| formula | space group | system | method | result | measured |
|---|---|---|---|---|---|
| O1-NiO2 | No. 164 | Br substituting for O, doped with 16.7% bromine | r2SCAN+rVV10 | theoretical widest band gap in the vicinity of the Fermi level 0.529 eV; theoretical HOMO-LUMO energy gap ΔEHL 0.000 eV | - |
| AlCuSe2 | No. 84 | Cd substituting for Cu, 1/8 substitution | r²SCAN | theoretical widest band gap in the vicinity of the Fermi level 1.226 eV; theoretical HOMO-LUMO energy gap ΔEHL 0.499 eV | undoped AlCuSe2 (I-42d): band gap 2.61 eV (diffuse reflectance) |
| ordered Sc0.5Al0.5N | No. 10 | Si substituting for Al (site 2 of 2), 1/6 substitution | HSE06 | theoretical widest band gap in the vicinity of the Fermi level 1.745 eV; theoretical HOMO-LUMO energy gap ΔEHL 0.000 eV | - |
| Cd3Zn3S4Se2 | P1 | neutral Cd vacancy (next to 2 S and 2 Se), 36-atom cell | DSH | theoretical widest band gap in the vicinity of the Fermi level 1.626 eV; total spin magnetic moment of the cell 1.999 μ_B; max. atomic spin moment ms 0.463 μ_B | - |
| ordered Ga0.125Al0.875As | No. 38 | neutral Al-site vacancy (site 2 of 4), simulation box of 64 atoms | HSE06 | theoretical widest band gap in the vicinity of the Fermi level 1.103 eV; total spin magnetic moment of the cell 3 μ_B; max. atomic spin moment ms 0.281 μ_B | - |
| TiHfSi2O8 | No. 8 | neutral O-site vacancy (site 3 of 8), simulation box of 36 atoms | r²SCAN | theoretical widest band gap in the vicinity of the Fermi level 1.935 eV; theoretical HOMO-LUMO energy gap ΔEHL 0.294 eV | - |
| BeZnSeTe | R3m | Sb substituting for Se, 1 in 7 | HSE06 | theoretical widest band gap in the vicinity of the Fermi level 2.348 eV | - |
| In3Al5N8 | Cm | - | DD-r2SCANH | theoretical widest band gap in the vicinity of the Fermi level 3.436 eV; theoretical HOMO-LUMO energy gap ΔEHL 3.436 eV | - |